Formula, Space group, Case, expt., Theory, Remark, Result
M-type lutetium tantalate, "C2/c, #15", "Nb replacing Lu (Nb(Lu)), 1 out of 4", -, DFT-HSE06, -, theoretical widest gap near the Fermi level 3.061 eV; theoretical gap between filled and empty levels 1.794 eV; net spin moment of the cell 2 μB; largest spin moment on one atom 1.516 μB
Mg4AlNbO8, "F-43m, #216", "neutral Nb vacancy (V(Nb)), 56 atoms/cell", -, RS-DDH, doubtful, theoretical widest gap near the Fermi level 2.780 eV
SrAl4O7, C2/c, "Ni substituting for Al (site 1 of 2), 1 in 8", "SrAl4O7 (C2/c): optical gap 5.11 eV (powder, doped with 15% Dy3+, combustion synthesis, UV absorption)", M05-2X, -, theoretical widest gap near the Fermi level 6.804 eV; theoretical gap between filled and empty levels 6.804 eV; net spin moment of the cell 3 μB; largest spin moment on one atom 2.271 μB
K2Al2O3F2, C2/m, "P substituting for O (4-fold site), 1 in 12", -, DFT-PBEsol, doubtful, theoretical widest gap near the Fermi level 2.127 eV
BaLaAgS3, C2/m, "neutral Ba-on-La antisite, 36-atom cell", -, DFT-HSE06, "doubtful: the k-mesh, or the interpolation on it, may be too coarse", theoretical widest gap near the Fermi level 1.827 eV
SrZn2P2, "I4/mmm, #139", "Ag replacing Zn (Ag(Zn)), 1 out of 10", "SrZn2P2 (P-3m1): optical gap 1.7 eV (an indirect gap, at an unstated temperature, from a diffuse-reflectance Tauc plot, on a powder)", r2SCAN+SOC, -, theoretical widest gap near the Fermi level 0.277 eV; theoretical gap between filled and empty levels 0.000 eV
orthorhombic Cu3AsS4, -, "B replacing As (B(As)), 1 out of 4", undoped Cu3AsS4 (Pmn21): band gap 1.24 eV, DFT-r2SCAN, -, theoretical widest gap near the Fermi level 1.127 eV; theoretical gap between filled and empty levels 0.000 eV
monazite-type calcium sulphate, "P21/c, #14", "vanadium replacing S, 1 out of 4", -, DFT-HSE06, -, theoretical widest gap near the Fermi level 3.143 eV; theoretical gap between filled and empty levels 2.342 eV; net spin moment of the cell 1 μB; largest spin moment on one atom 0.747 μB
MgHgTe2, "C2/c, #15", "As replacing Te (As(Te)), 1 out of 16", -, N12, "doubtful: the cells may differ in a second way, such as a distortion that only some of them made, so their differences needn't come from the stated change", theoretical widest gap near the Fermi level 0.858 eV
Pt3TeS5, -, "neutral Pt vacancy (V(Pt)) (next to 5 S and 1 Te) in a sheet, 27 atoms/cell", -, GFN1-xTB (tight binding), -, theoretical widest gap near the Fermi level 0.549 eV; theoretical gap between filled and empty levels 0.549 eV
Ga5P3Sb2, Imm2, -, -, DFT-HSE06, -, theoretical widest gap near the Fermi level 0.921 eV; theoretical gap between filled and empty levels 0.921 eV
GdSeO3Cl, "Pnma, #62", "P replacing O (P(O)) (2-fold site), 1 out of 12", -, DFT-HSE06, -, theoretical widest gap near the Fermi level 1.745 eV; theoretical gap between filled and empty levels 1.628 eV; net spin moment of the cell 29 μB; largest spin moment on one atom 6.946 μB
post-perovskite MgGeO3, Cmcm, "Si substituting for O (4-fold site), 1 in 30", "undoped MgGeO3 (Pbca): optical gap 5.68 eV (polycrystal, 295 K, diffuse reflectance)", N12-SX, -, theoretical widest gap near the Fermi level 2.420 eV; theoretical gap between filled and empty levels 2.420 eV
weberite-type Na2NiCrF7, -, "neutral F vacancy (V(F)) (next to 1 Cr and 1 Ni), 44 atoms/cell", -, DD-RSH-CAM, not the ground state, theoretical widest gap near the Fermi level 5.709 eV; theoretical gap between filled and empty levels 5.709 eV; net spin moment of the cell 19 μB; largest spin moment on one atom 3.014 μB
Cs4Cl3Br, Cmmm, "I substituting for Cl (site 2 of 2), 1 in 12", -, DFT-HSE06, -, theoretical widest gap near the Fermi level 5.264 eV; theoretical gap between filled and empty levels 5.264 eV
BaW2O6, "C2/m, #12", "vanadium replacing W, 1 out of 8", -, DFT-HSE06, -, theoretical widest gap near the Fermi level 1.935 eV; theoretical gap between filled and empty levels 0.789 eV; net spin moment of the cell 1 μB; largest spin moment on one atom 1.307 μB
CdZn3Sn2O8, R-3m, -, -, DFT-HSE06, -, theoretical widest gap near the Fermi level 2.005 eV; theoretical gap between filled and empty levels 2.005 eV
yttrium indium oxide (YInO3), "P63cm, #185", "Tl replacing In (Tl(In)), 1 out of 6", "undoped YInO3 (P63cm): band gap 3.8 eV (powder, diffuse reflectance edge)", DFT-PBEsol, -, theoretical widest gap near the Fermi level 1.868 eV; theoretical gap between filled and empty levels 1.868 eV
RbNaCuAs, "P21/m, #11", "neutral Xe at an interstitial site (Xe(i)), 32 atoms/cell", -, DFT-HSE06, -, theoretical widest gap near the Fermi level 1.324 eV; theoretical gap between filled and empty levels 1.324 eV
Mg6CdZnO8, "C2/m, #12", "N replacing O (N(O)) (site 3 of 4), 6.25% N substitution", -, DFT-HSE06, -, theoretical widest gap near the Fermi level 1.587 eV; theoretical gap between filled and empty levels 1.209 eV; net spin moment of the cell 1 μB; largest spin moment on one atom 0.650 μB
Mg3CdZn4O8, "P3m1, #156", -, -, DFT-HSE06, -, theoretical widest gap near the Fermi level 2.133 eV; theoretical gap between filled and empty levels 2.133 eV
YMn3Al4O12, Im-3, "Cd substituting for Mn, 1 in 6", -, DFT-HSE06, not the ground state; doubtful, theoretical widest gap near the Fermi level 2.871 eV; theoretical gap between filled and empty levels 0.829 eV; net spin moment of the cell 19 μB
Zr3S2Se3Te, -, "neutral Se-on-Zr antisite (next to 1 S, 4 Se and 1 Te) in a sheet, 27-atom cell", -, DFT-HSE06, -, theoretical widest gap near the Fermi level 0.898 eV; theoretical gap between filled and empty levels 0.898 eV
In3Se2S, "P3m1, #156", "neutral In vacancy (V(In)) (site 1 of 6), 36 atoms/cell", -, HSE06+D3(BJ), -, theoretical widest gap near the Fermi level 0.360 eV; theoretical gap between filled and empty levels 0.000 eV; largest spin moment on one atom 0.192 μB
Cd3ZnSSe3, "Amm2, #38", "neutral Se vacancy (V(Se)) (next to 3 Cd and 1 Zn), 32 atoms/cell", -, DFT-r2SCAN, -, theoretical widest gap near the Fermi level 1.829 eV; theoretical gap between filled and empty levels 1.829 eV
ZrTeS4, -, "neutral Te-on-Zr antisite defect (Te(Zr)) in a sheet, 36 atoms/cell", -, r2SCAN+D3(BJ), -, theoretical widest gap near the Fermi level 1.504 eV; theoretical gap between filled and empty levels 1.504 eV
Ba3La4O9, "R3, #146", -, -, DSH, -, theoretical widest gap near the Fermi level 5.735 eV; theoretical gap between filled and empty levels 5.735 eV
Al3NP2, Imm2, "O substituting for N, 1 in 9", -, DFT-PBEsol, -, theoretical widest gap near the Fermi level 0.364 eV; theoretical gap between filled and empty levels 0.000 eV
Mo4SSeTe6, Cm, -, -, MGGAC, -, theoretical widest gap near the Fermi level 0.440 eV; theoretical gap between filled and empty levels 0.440 eV
alpha-molybdic oxide, "Pnma, #62", -, "band gap 3.05 eV (orthorhombic layer structure, Pbnm, 298 K)", DD-RSH-CAM, -, theoretical widest gap near the Fermi level 4.186 eV; theoretical gap between filled and empty levels 4.186 eV
Be2Zn2STe3, "P-4m2, #115", "Au replacing Be (Au(Be)), 1 out of 8", -, rSCAN, -, theoretical widest gap near the Fermi level 1.481 eV; theoretical gap between filled and empty levels 0.000 eV
Rb2I2Cl11F, "P1, #1", closely spaced impurity pair, -, DFT-HSE06, "doubtful: the cells may differ in a second way, such as a distortion that only some of them made, so their differences needn't come from the stated change", theoretical widest gap near the Fermi level 2.506 eV; theoretical gap between filled and empty levels 2.506 eV